At the PET-MAD-S 1.6 (machine-learned potential) level, zinc-blende Si₀.₅Ge₀.₅ shows a κl,avg (300 K) of 133.1 W/(m·K) and an orientation-averaged phonon thermal conductivity at 300 K for isotopically pure material of 189.1 W/(m·K). At the PET-OMAD-S (machine-learned potential) level, K2AlGaSe4 (space group I-4) shows a V/N of 28 Å^3/atom. At the r²SCAN level, Al2BAs3 (space group Imm2) (+0.5% biaxial strain in the (100) plane) shows a strain energy of 0.674 meV atom⁻¹ and a mean in-plane stress (negative in compression) of 1.088 GPa. At the PET-OMat-S+D3(BJ) (machine-learned potential) level, Al5AsSb4 (space group I-4) (at 0.5 GPa) shows a κl,avg (300 K) of 28.41 W/(m·K), a lattice thermal conductivity perpendicular to the c axis at 300 K of 28.83 W/(m·K), a c-axis lattice thermal conductivity at 300 K of 27.57 W/(m·K) and an orientation-averaged phonon thermal conductivity at 300 K for isotopically pure material of 28.82 W/(m·K). According to GGA-PBEsol, monoclinic sodium thallium indium chloride (Na₂TlInCl₄) (space group P2/m) has a lowest ω_opt(Γ) (< 0 if imaginary) of 30.06 cm^-1, a direction-averaged optical dielectric constant of 3.732 and an orientationally averaged refractive index in the long-wavelength limit of 1.932. At the GGA-PBEsol level, trigonal Au₂GeSTe₂ (space group P3m1) shows a formation energy per atom of 0.0 eV atom⁻¹. At the HSE level, Cu6SnGe (space group P-6m2) shows a formation energy per atom of 0.0 eV atom⁻¹. At the LAK level, tetragonal Y₂SiSe (space group I4₁/amd) shows a density of states within about 0.2 eV of the Fermi energy of 0.113 states/eV per atom. According to HSE, orthorhombic VGa intermetallic (space group Cmcm) (biaxial ε∥ = -0.75%, (001) plane) has a V/N of 14 Å^3/atom. At the PET-OMat-S (machine-learned potential) level, cubic Co₂MnIn intermetallic (space group Fm3̄m) shows a K0 of 142 GPa. According to HISS, tetragonal BeHgGeS₄ (space group I4̄) (remark: without LO-TO splitting) has a highest Γ-point phonon frequency of 553 cm^-1. At the SevenNet-l3i5 (machine-learned potential) level, cubic HfNi₄Pt intermetallic (space group F4̄3m) (remark: without LO-TO splitting) shows a highest Γ-point phonon frequency of 373 cm^-1. At the r2SCAN+D3(BJ)+SOC level, trigonal rubidium zinc scandium bromide (RbZnScBr₆) (space group P312) shows a V/N of 34 Å^3/atom. According to r2SCAN+SOC, GaAl3P3Sb (space group Amm2) has a harmonic average of the effective mass of holes over crystal directions of 0.211 m₀. At the PET-MAD-S 1.6 (machine-learned potential) level, rhombohedral magnesium gallium oxide (Mg₃Ga₂O₆) (space group R3m) shows a V/N of 11 Å^3/atom. According to r²SCAN, trigonal niobium carbide (Nb₂C) (space group P3̄m1) (-3.6% [0001] uniaxial strain) has a unit cell dimension a of 3.159 angstrom, a unit cell dimension c of 4.803 angstrom, a volumetric mass density of 7.912 g cm⁻³, an avg. NN distance rNN of 2.190 angstrom, a minimum first-shell coordination distance d_min of C of 2.190 angstrom and a d_max from C to its first coordination shell of 2.190 angstrom. Experiment gives unstrained Nb2C (Mo2C type, P-3m1) a = 3.122, c = 4.964 Å and a density of 7.85 g/cm³ (x-ray). At the GFN1-xTB (tight binding) level, trigonal B₂NP (space group P3m1) (biaxial ε∥ = +3%, (112̄0) plane) shows a V/N of 9 Å^3/atom. At the GGA-PBEsol level, tetragonal Nb₄Ni₄Si₃Ge (space group I4mm) shows a polycrystalline longitudinal sound velocity of 6.731 km/s, a polycrystalline transverse sound velocity of 3.652 km/s and a Debye temperature from elastic constants of 509.6 K. At the r²SCAN level, tetragonal HfPt₄ intermetallic (space group I4/m) (at the lattice parameters of VPt₄) shows an avg. NN distance rNN of 2.739 angstrom and an average distance from the Hf site to its 12 nearest neighbors of 2.758 angstrom. At the r2SCAN+D3(BJ) level, 1T-HfSe₂ (space group P3̄m1) (biaxial ε∥ = -1.2%, (0001) plane) (remark: doubtful) shows a c-axis lattice thermal conductivity at 300 K of 1.880 W/(m·K). According to HSE06+D3, BiSI (space group P21/m) (on the lattice of BiSBr) has an avg. NN distance rNN of 2.802 angstrom and an average distance from the I site to its 3 nearest neighbors of 3.211 angstrom. According to r²SCAN, rhombohedral Li₄NBr (space group R3̄m) has a calculated bandgap of 2.2 eV. According to MS2, monoclinic Cu₂HgGeS₂Te₂ (space group C2) (biaxial ε∥ = +1%, (010) plane) (remark: doubtful: the gap is so narrow that the bands may be crossed or inverted) has a calculated bandgap of 0.0 eV. At the PET-OMat-S (machine-learned potential) level, monoclinic Al₄BAs₃Sb₂ (space group Cm) shows a lowest ω_opt(Γ) (< 0 if imaginary) of 68.65 cm^-1. At the MS0 level, rhombohedral GeSb₃ (space group R3̄m) (remark: doubtful: it relaxed to a cell whose proportions differ from the given one's by over 8%) shows a V/N of 27 Å^3/atom. At the PET-MAD-S 1.6 (machine-learned potential) level, trigonal Ta₂VSi₂C₅ (space group P3m1) shows a formation energy per atom of -0.1 eV atom⁻¹. According to SevenNet-l3i5 (machine-learned potential), rhombohedral calcium cadmium oxide (CaCdO₂) (space group R3̄m) has a formation energy per atom of -2.0 eV atom⁻¹. At the PET-OMat-S (machine-learned potential) level, tetragonal LaRu₂Si₂N (space group I4/mmm) (uniaxially strained by +3% along [110], zero transverse strain) shows a strain energy of 10.51 meV atom⁻¹ and an axial stress under uniaxial loading (tensile positive) of 6.757 GPa. At the HSE level, BaPtZn3 (space group I4mm) shows a formation energy per atom of -0.5 eV atom⁻¹. At the r²SCAN level, orthorhombic ordered Al₀.₂₅Ga₀.₇₅N (space group Pmm2) (remark: without LO-TO splitting) shows a highest Γ-point phonon frequency of 733 cm^-1. According to PET-OMat-S (machine-learned potential), LaTaO4 (space group I41/amd) has a V/N of 17 Å^3/atom. Measurements on LaTaO4 (Cmc21) find a volume of 13.72 Å³/atom (diffraction). According to HSE, tetragonal Ag₂CdSiSe₄ (space group I4̄2m) (+1% [001] uniaxial strain) (remark: without LO-TO splitting) has a highest Γ-point phonon frequency of 419 cm^-1.